NbZn₂ in Fd3̄m
functional: DFT (PBE)
average volume per atom: 15.1 A^3/atom
measured: NbZn2 (P63/mmc): volume = 15.02 Å³/atom (diffraction)

ordered Fe₃Ge₀.₅Si₀.₅ in P4/mmm, (001) in-plane biaxial strain of -2%
functional: DFT (PBE)
net spin moment: 1.57 Bohr magnetons per atom

lanthanum scandate in P3̄m1, keeping the LaYO₃ lattice
functional: DFT (PBE)
remark: without LO-TO splitting
highest phonon wavenumber at q = 0 (without LO–TO splitting): 595 1/cm

YScO3 in R-3c
functional: DFT (PBEsol)
lowest optical phonon frequency at Γ (imaginary shown as negative): -177.1 1/cm